Simulation summary

With r2SCAN meta-GGA, we obtain for SrWO4 (space group P4/nbm) a bulk modulus B_0 of 72 GPa. When SrWO4 (scheelite, I41/a) is measured, the bulk modulus is 63 GPa (powder, ADXRD in diamond-anvil cell).
Calculations on SbSe2 (space group Cmc2_1) with r2SCAN+rVV10 yield a calculated electronic band gap of 0.90 eV.
With r2SCAN+rVV10, we obtain for AgGa5S8 (space group P-4) a D_calc of 4.02 g/cm^3, a formation energy ΔE_cp relative to the most competing phases of 19 meV atom⁻¹ and a cohesive energy (E_coh) of 3.81 eV atom⁻¹.
Calculations on the Mg2CoGa2(001) surface (space group I4/mmm) with r2SCAN meta-GGA yield a work function Φ of 3.35 eV.
Calculations on Cs2LiSbCl6 (space group Fm-3m) with HSE06 hybrid DFT yield a calculated electronic band gap of 3.74 eV.
Calculations on NaYSnO4 (space group Pnma) with r2SCAN+rVV10 yield an elastic shear modulus of 75 GPa and a Young's modulus of elasticity of 192 GPa.
With HSE06 hybrid DFT, we obtain for BaMoO2F4 (space group P1) a calculated direct band gap of 5.23 eV and a calculated band gap including spin-orbit coupling of 5.05 eV.
Calculations on the LiPd2Al3(10-10) surface (space group P-3m1) with r2SCAN meta-GGA yield a surface formation energy of 1.27 J m⁻².
With r2SCAN meta-GGA, we obtain for TiGa2Ge (space group I4/mmm) an average volume per atom of 15.6 A^3/atom.
With r2SCAN meta-GGA, we obtain for the (151) surface of Zr3Al6Ge (space group Cmmm) a surface formation energy of 1.38 J m⁻².
Calculations on BeHgGe2As4 (space group I-4) with r2SCAN+rVV10 yield a total magnetic moment per atom of 0.00 μB per atom.
Calculations on CuO (space group P-1) with r2SCAN+U+rVV10 yield a total magnetic moment per atom of 0.00 μB per atom.
Calculations on GaAl3O6 (space group R3) with HSE06 hybrid DFT yield a calculated electronic band gap of 6.84 eV. Experiment gives GaAl3O6 (alloy, R-3c) a band gap of 7.88 eV (film, XPS energy-loss onset).
With r2SCAN+rVV10, we obtain for Na4BaTi2Si10B2O30 (space group P-1) an elastic shear modulus of 53 GPa and a Young's modulus of elasticity of 132 GPa.
Calculations on Cu2SbTe2 (space group R-3m) with r2SCAN meta-GGA yield an enthalpy of formation of -0.08 eV atom⁻¹.
Calculations on Ba4Ag4In16H (space group Pmm2) (spin polarization neglected) with r2SCAN meta-GGA yield a calculated electronic band gap of 0.00 eV.